Simulation summary

At the PBEsol level, orthorhombic Nb3TaO8 (C222) (+2% equibiaxial strain in (100)) shows a calculated E_gap of 0.00 eV.

At the PBE+D3(BJ) level, trigonal Al4TeSe2S (P3m1) (shear strain of +0.75% between the [1-100] and [0001] directions) shows a lowest q = 0 optical phonon frequency ν_opt (minus sign if imaginary) of 23.20 1/cm.

At the rSCAN level, trigonal CdZn2O3 (P3m1) shows a calculated minimum vertical band gap of 0.443 eV.

According to LDA, orthorhombic Hf2ZrNbO8 (Amm2) (shear strain of +3% between the [001] and [010] directions) (remark: doubtful) has a mean density of states in a window of roughly ±0.4 eV centred on EF of 0.311 states/eV per atom.

According to rigid-ion Morse (force field), monoclinic Li2NiZrO4 (C2/m) (-2.4% axial strain along [010] at fixed cross-section) has an E_strained − E_unstrained of 5.617 meV/atom and a σ (uniaxial, tension positive) of -7.512 GPa.

At the PBEsol level, InBAsSb (Pmm2) shows a density ρ of 5.930 g/cm³, a mean nearest-neighbour (NN) spacing of 2.278 Å, a cell parameter a of 3.367 Å, a b-axis lattice constant of 4.020 Å, a c lattice constant of 6.667 Å and an average of the 4 shortest interatomic distances from the B site of 2.206 Å.

At the PBE+D4 level, cubic LiBaCl3 (Pm-3m) shows a K0 of 37 GPa.

According to mBJ, cubic Tl2MgZnH6 (Fm-3m) has a reciprocal of the direction-averaged inverse hole effective mass of 0.519 m_e.

According to PET-OMat-S (machine-learned potential), rhombohedral Sc4IrPtGa2 (R-3m) has an elastic tensor component C44 of 33.82 GPa.

At the PBEsol level, Cd2MnSeTe2 (Imm2) (-3% biaxial strain in the (001) plane) shows a distance from Mn to its farthest first-shell neighbor of 2.684 Å and a strain perpendicular to the (001) plane of 4.381 %.

At the r²SCAN level, AuH4BiO4 (P2/m) shows a calculated E_gap of 2.52 eV.

According to PBE, AlSb (F-43m) has a reciprocal of the direction-averaged inverse hole effective mass of 0.163 m_e. Experimentally, it has a hole mass of 0.4 m_e (zincblende, 300 K).

According to LDA, tetragonal PbGeO2 (P4/nmm) has a calculated E_gap of 1.44 eV.

At the PBE+U level, rhombohedral La2PbSnO6 (R-3) shows an elastic tensor component C13 of 37.21 GPa, an elastic tensor component C33 of 114.7 GPa, an elastic tensor component C44 of 32.84 GPa, a Poisson's ratio (Hill) of 0.296, a polycrystalline P-wave velocity of 4.446 km s⁻¹ and a transverse elastic wave velocity in the polycrystal of 2.393 km s⁻¹.

At the PBEsol+D3(BJ) level, Ca3CTe (Pm-3m) shows a lowest q = 0 optical phonon frequency ν_opt (minus sign if imaginary) of 90.92 1/cm.

At the LAK level, AuCuSn2 (P-3m1) (remark: doubtful: it includes the strain energy of another functional's geometry) shows a ΔEf of 0.08 eV per atom.

According to PET-OMAD-S+D3(BJ) (machine-learned potential), trigonal HfSSe (P3m1) (+2% equibiaxial strain in (0001)) (remark: without LO-TO splitting) has a highest Γ-point phonon frequency of 294 1/cm.

At the PBEsol level, a two-dimensional (2D) nanosheet of TaS2 (biaxially strained in plane by +0.75%) shows a mean density of states in a window of roughly ±0.2 eV centred on EF of 0.502 states/eV per atom, an E_strained − E_unstrained of 1.183 meV/atom and an avg. in-plane σ2D (tension > 0) of 0.927 N/m.

According to PBE+D3(BJ), 1T-PtSe2 (remark: doubtful) has a ⟨vF⟩ of 4.348 10⁵ m/s.

At the LDA level, CoN (F-43m) (-3.6% uniaxial strain along [111]) shows a calculated E_gap of 0.00 eV.

At the r²SCAN level, orthorhombic W3Mo (Cmmm) shows a ΔEf of 0.01 eV per atom.

At the PBE level, ScNi6AsP3 (P-6m2) (+2.4% uniaxial strain along [0001]) shows a cell parameter a of 6.659 Å, a c lattice constant of 3.636 Å, a density ρ of 6.717 g/cm³, a mean nearest-neighbour (NN) spacing of 2.319 Å, a minimum first-shell coordination distance d_min of Ni of 2.191 Å and a distance from Ni to its farthest first-shell neighbor of 2.784 Å.

According to PBE, orthorhombic HfMoSi (Pnma) has a cell parameter a of 6.958 Å, a b-axis lattice constant of 3.504 Å, a c lattice constant of 8.205 Å, a density ρ of 10.04 g/cm³ and a mean nearest-neighbour (NN) spacing of 2.591 Å.

According to GW (G₀W₀@PBE), trigonal LaYS3 (P3m1) (uniaxially strained by +0.5% along [11-20]) has a calculated E_gap of 3.08 eV. Measurements on unstrained LaYS3 (P21/m) find a band gap of 2.0 eV (at an unstated temperature).